Computed values

| formula | space group | system | measured | theory | remark | cell volume per atom [Å³/atom] |
|---|---|---|---|---|---|---|
| NaInAsH | P63mc | - | - | DFT-LDA | - | 20 |
| Cu2HgGeS4 | Fmm2, no. 42 | - | Cu2HgGeS4 (I-42m): volume 19.84 Å³/atom (diffraction) | GGA-PBEsol | - | 20 |
| SnMgS2 | I-42d | - | - | WC | - | 28 |
| Nb7Ge | I4/mmm, no. 139 | - | - | AM05 | - | 17 |
| Sc2IrNi2Pt | C2/c, no. 15 | - | - | PET-OMat-S (machine-learned potential) | - | 15 |
| Ti2AlC MAX phase | P63/mmc | +3% biaxial strain in the (10-10) plane | - | GGA-PBEsol | - | 14 |
| Sc4Au3Cu | P4/mmm, no. 123 | - | - | r²SCAN | - | 19 |
| Ti2CoAl3 | P6_3/mmc, no. 194 | - | - | GAM | - | 15 |
| Ba6Bi3N2 | I4/mmm, no. 139 | ε_[110] = +2%, uniaxial | - | HISS | doubtful: it relaxed to a cell whose proportions differ from the given one's by over 8% | 38 |
| GdCo2Ge2 | I4/mmm, no. 139 | - | - | PBEsol+U | not the ground state | 15 |
| NbMo | Cmmm | - | - | mBEEF | - | 16 |
| C6H17BiN2O5 | P-1, no. 2 | - | - | rVV10 | - | 9 |
| Cu2BiScSe4 | Amm2, no. 38 | - | - | r²SCAN | - | 25 |
| KLaP | Imm2, no. 44 | pressurized to 6 GPa | - | r²SCAN | - | 26 |
| BaSrPt2Ge6 | Amm2, no. 38 | - | - | HSE | - | 21 |
| copper monoxide | P6_3mc, no. 186 | - | CuO (C2/c): volume 10.13 Å³/atom (diffraction) | r²SCAN | - | 11 |
| AgCu4NiSn2 | Pm | - | - | GGA-PBEsol | - | 14 |
| SiSb4Se7 | P-3m1 | - | - | DFT-LDA | - | 24 |
| MgHg5S6 | C222, no. 21 | - | - | BEEF-vdW | - | 27 |
| Ba2Pd2TeSeO12 | C2, no. 5 | - | - | r²SCAN | - | 15 |
| InB3N4 | Cm | - | - | GGA-PBEsol | - | 10 |
| MgSnP2O8 | C2/m, no. 12 | - | - | MACE-MPA-0 (machine-learned potential) | - | 12 |
| BaRu2SnO6 | P4/mmm, no. 123 | - | - | r²SCAN | - | 13 |
| Cu5PtNi2 | I4/mmm, no. 139 | - | - | vdW-DF3-opt1 | - | 12 |
| Ti2NbSiGe5 | C2 | - | - | HSE03 | - | 15 |
| KNaTa2O6 | Amm2 | at 7.5 GPa | - | GGA-PBEsol | - | 12 |
| ZrSnPtS6 | P3m1, no. 156 | - | - | PET-MAD-S 1.6+D3(BJ) (machine-learned potential) | - | 21 |
| simple cubic elemental tin | - | - | Sn (I41/amd): volume 27.05 Å³/atom (diffraction) | HSE | - | 28 |
| 3R-indium(II) selenide | - | ε_[1-100] = +1%, uniaxial | - | PET-OMAD-S+D3(BJ) (machine-learned potential) | - | 27 |
| EuCoGe3 | I4mm, no. 107 | - | - | PET-OMat-S (machine-learned potential) | - | 19 |
| W3Ru2Ni | P4/mmm, no. 123 | - | - | r2SCAN+rVV10 | - | 14 |
| W5Co | Cmmm, no. 65 | - | - | HSE | doubtful | 15 |